ThRu<sub>2</sub>Sn (No. 225) by r2SCAN => net moment 0.00 μB/atom
CeIr<sub>3</sub> (No. 221) by PBE => net moment 0.00 μB/atom
CuSeS (P213) by r2SCAN => density 5.47 g/cm³, energy above competing phases 53 meV/atom, cohesive energy 3.26 eV/atom, states at Fermi level 0.53 per eV per atom
MnFeF<sub>5</sub> (No. 150) by r2SCAN+U => density 2.79 g/cm³, energy above competing phases 91 meV/atom
Y<sub>4</sub>BiO<sub>4</sub>Br (No. 74) by r2SCAN => volume 19.3 Å³/atom
CdV<sub>2</sub>O<sub>6</sub> (No. 64) by r2SCAN+rVV10 => energy above competing phases 25 meV/atom
PH4F (P4/nmm) by r2SCAN+D4 => net moment 0.00 μB/atom
GdCdCrS<sub>4</sub> (No. 74) by PBE => calculated band gap 0.60 eV
BaCuB<sub>2</sub>O<sub>5</sub> (No. 5) by PBE => density 4.07 g/cm³, energy above competing phases 29 meV/atom, cohesive energy 5.92 eV/atom
NiSb<sub>2</sub>Si<sub>2</sub>O<sub>10</sub> (No. 2) by r2SCAN+U => calculated band gap 3.12 eV
B2 CoGa by PBE => volume 12.0 Å³/atom; vs experiment: volume = 11.92 Å³/atom (diffraction)
Cs<sub>3</sub>K<sub>3</sub>Pd<sub>2</sub>Pt (No. 189) by PBE => energy of formation 0.04 eV/atom
(ClO<sub>2</sub>)IrF<sub>6</sub> (No. 59) by r2SCAN+rVV10 (remark: the magnetic order is undecided) => net moment 0.00 μB/atom
HfBe<sub>12</sub> (No. 139) by r2SCAN+rVV10 => net moment 0.00 μB/atom
Ca<sub>2</sub>Hg<sub>2</sub>FeO<sub>5</sub> (No. 12), double counting: following, kelvin: 600 by PBEsol+DMFT at 600 K => magnetic ions' share of the states at the poorer edge of the gap by DMFT, taken as 0 if there is no gap or a wide band sets it 0.0 %
La<sub>7</sub>Ir<sub>3</sub> (No. 186) by r2SCAN => density 8.70 g/cm³, energy above competing phases -5 meV/atom, cohesive energy 5.52 eV/atom, states at Fermi level 1.05 per eV per atom
Sc2PdPt (Fm-3m) by PBE => energy of formation -1.08 eV/atom
HfTiTe (C2/m) by r2SCAN+rVV10 => calculated band gap 0.00 eV
V<sub>3</sub>B<sub>4</sub>P (No. 187) by PBE => shear modulus 213 GPa, Young's modulus 499 GPa
LiBiS<sub>2</sub> (No. 166) by r2SCAN => density 5.40 g/cm³, energy above competing phases -15 meV/atom, cohesive energy 3.29 eV/atom
NaInPo<sub>2</sub> (No. 122) by PBE => calculated band gap 0.50 eV
ZnAl<sub>3</sub>TiN<sub>5</sub> (No. 160) by HSE06 => calculated band gap 2.17 eV
NaCuO<sub>2</sub> (No. 12) by r2SCAN => volume 11.4 Å³/atom; vs experiment: volume = 11.44 Å³/atom (diffraction)
Mn<sub>2</sub>PN<sub>3</sub> (No. 44) by r2SCAN+rVV10 => volume 10.6 Å³/atom
Li<sub>4</sub>Fe<sub>3</sub>O<sub>7</sub> (No. 5) by r2SCAN+U => net moment 0.00 μB/atom
Ba<sub>2</sub>OBr<sub>2</sub> (No. 72) by HSE06 => calculated least direct gap 4.59 eV
Cs<sub>2</sub>Rb<sub>7</sub>I<sub>9</sub> (No. 38) by r2SCAN => net moment 0.00 μB/atom
TiTc2O6 (P-31m) by HSE06 => volume 10.4 Å³/atom
CeTa<sub>2</sub>B<sub>2</sub>N<sub>2</sub> (No. 166) by PBE => volume 11.2 Å³/atom
Na3As-type Rb<sub>3</sub>Sb by HSE06 with spin-orbit coupling => calculated band gap 0.60 eV; vs experiment: Rb3Sb (β, cubic): band gap = 1.0 eV
NaMoF6 (Fm-3m) by r2SCAN => energy of formation -2.84 eV/atom
Ce<sub>3</sub>Si (No. 221) by r2SCAN => density 7.58 g/cm³, energy above competing phases 15 meV/atom, cohesive energy 4.55 eV/atom, states at Fermi level 1.80 per eV per atom